First-principles data

vdW-DF-cx gives Ti2ZnN (space group P63/mmc) a DOS near EF (about ±0.2 eV) of 0.552 states/eV per atom.
PBEsol+SOC predicts that Hf3FeRh2 (space group P4/mmm) (remark: doubtful) has a magnetization M of 0.14 μB/atom.
N12 gives FeCo2Pt4Ni (space group P2/m) (-1% biaxial strain in the (100) plane) a DOS near EF (about ±0.2 eV) of 1.159 states/eV per atom, a spin polarization near the Fermi level of -57.73 % and a largest on-site spin moment of 2.744 Bohr magnetons.
DFT (PBEsol) gives BaScAuTe3 (space group Cmcm, #63) a ΔEf of -1.13 eV per atom.
BEEF-vdW predicts that NiCo4Ge2 (space group R-3m, #166) (biaxial ε∥ = +1.5%, (0001) plane) has a DOS near EF (about ±0.2 eV) of 0.968 states/eV per atom, a spin polarization near the Fermi level of -37.17 % and a largest on-site spin moment of 0.648 Bohr magnetons.
DFT (PBEsol) gives In7Te (space group Fm-3m, #225) (+1.6% [111] uniaxial strain, lateral dimensions fixed) (remark: doubtful: the k-mesh, or the interpolation on it, may be too coarse) a DOS near EF (about ±0.2 eV) of 0.384 states/eV per atom.
PET-MAD-S 1.6 (machine-learned potential) predicts that K4Au4SnSi (space group C2, #5) has a bulk modulus B of 29 GPa.
r2SCAN meta-GGA gives Ag3SCl2 (space group Immm, #71) a ρ of 5.845 g/cc, an average nearest-neighbor distance of 2.631 Å, a lattice constant a of 3.648 Å, a lattice parameter b of 5.672 Å, a length of lattice vector c of 11.71 Å and an average distance from the Cl site to its 4 nearest neighbors of 2.742 Å.
As measured, InN (P63mc) has a volume of 15.39 Å³/atom (diffraction). WC predicts that w-indium mononitride has a volume of 15.4 Å3/atom.
r2SCAN meta-GGA predicts that Ba3RhC3N3 (space group P63/m, #176) (under uniaxial strain of +1.6% in the [11-20] direction) has an average lateral strain of -0.476 %.
SOGGA gives Co2PtMn (space group Pmmm, #47) (remark: not the ground state) a magnetization M of 0.83 μB/atom.
DFT-LDA predicts that Mn4SnSb3 (space group P-6m2, #187) (magnetic moments in a 120° spiral) has a largest on-site spin moment of 2.139 Bohr magnetons.
DFT-LDA gives CuMn2Se4 (space group Fd-3m, #227) (uudd state) a largest on-site spin moment of 2.455 Bohr magnetons and a relative total energy (ferromagnetic start = 0) of 23.14 meV per Mn atom.
DFT (PBEsol) predicts that CsGdS2 (space group R-3m) has a magnetization M of 1.75 μB/atom.
PBEsol+SOC gives Ti2NiAl3 (space group R-3m, #166) (in the Hf2NiAl3 lattice) a magnetization M of 0.20 μB/atom.
DSH predicts that BaMnWO6 (space group P312, #149) has a magnetization M of 0.33 μB/atom.